First-principles data

At the PET-MAD-S 1.6 (machine-learned potential) level, MoPt4 [I4/m] (ε_biax = +1.2% in the (001) plane) shows a mean atomic volume of 15 Å^3/atom.

At the PBEsol level, Ga4Al3Sb4As3 [Imm2] shows a mean atomic volume of 26 Å^3/atom.

In experiments on ZrO2 (Fm-3m), the volume is 10.99 Å³/atom (diffraction). According to HSE06, c-zirconia has a mean atomic volume of 11 Å^3/atom.

According to rev-vdW-DF2, ZrNbSn2Te8 [Pm] has a mean atomic volume of 31 Å^3/atom.

At the r²SCAN level, MoSiGe [P3_212] (ε_biax = +0.75% in the (11-20) plane) shows a mean atomic volume of 14 Å^3/atom.

According to PBEsol, SrAg2F8 [I422] has a mean atomic volume of 16 Å^3/atom.

According to HSE06, HfSi5N8 [I-4] (ε_biax = +1% in the (001) plane) has a mean atomic volume of 10 Å^3/atom.

Experiment gives unstrained Ta3Sn (Pm-3n) a volume of 18.36 Å³/atom (diffraction). At the PBEsol level, Ta3Sn [Pm-3n] (+1% biaxial strain in the (110) plane) shows a mean atomic volume of 18 Å^3/atom.

According to HSE06, LiLuS2 [R-3m] (ε_biax = -3% in the (0001) plane) has a mean atomic volume of 19 Å^3/atom.

At the r²SCAN level, europium diselenide [I4/mmm] shows a mean atomic volume of 25 Å^3/atom.

According to PET-OMat-S (machine-learned potential), InGaTe2 [I222] (at 0.5 GPa) has a mean atomic volume of 31 Å^3/atom.

According to SevenNet-0 (machine-learned potential), RuYF6 [R-3m] has a mean atomic volume of 12 Å^3/atom.

Measurements on C12H14N4O6Zn (P-1) at ambient pressure find a volume of 9.92 Å³/atom (293 K, diffraction). At the HSE06+D3(BJ) level, C12H14N4O6Zn [P-1] (at 2 gigapascals) shows a mean atomic volume of 9 Å^3/atom.

At the SevenNet-l3i5+D3(BJ) (machine-learned potential) level, O2BrF [Cc] shows a mean atomic volume of 16 Å^3/atom.

According to LDA, Ni2AgPb [P4/mmm] has a mean atomic volume of 14 Å^3/atom.

According to GFN1-xTB (tight binding), Ga4BP5 [R3m] has a mean atomic volume of 20 Å^3/atom.

At the r²SCAN level, HfTa2VO8 [C222] shows a mean atomic volume of 13 Å^3/atom.

According to PBEsol, PdAu8 [I4/mmm] has a mean atomic volume of 17 Å^3/atom.

According to PBEsol, NiSn2 [Fmmm] has a mean atomic volume of 18 Å^3/atom.

According to SevenNet-l3i5 (machine-learned potential), CsTlRuF6 [F-43m] has a mean atomic volume of 20 Å^3/atom.

According to MACE-MPA-0 (machine-learned potential), CuCd2InS4 [Cm] has a mean atomic volume of 24 Å^3/atom.

In the lab, FeSi2 (Cmce) shows a volume of 12.54 Å³/atom (diffraction). At the PBEsol0 level, orthorhombic iron disilicide shows a mean atomic volume of 12 Å^3/atom.

Experiment gives C4H8N10O8 (P-1) at ambient pressure a volume of 9.79 Å³/atom (296 K, diffraction). According to LDA, C4H8N10O8 [P-1] (at 4.5 gigapascals) has a mean atomic volume of 8 Å^3/atom.

According to PET-MAD-S 1.6 (machine-learned potential), Cd5BeS3Se3 [P3m1] has a mean atomic volume of 25 Å^3/atom.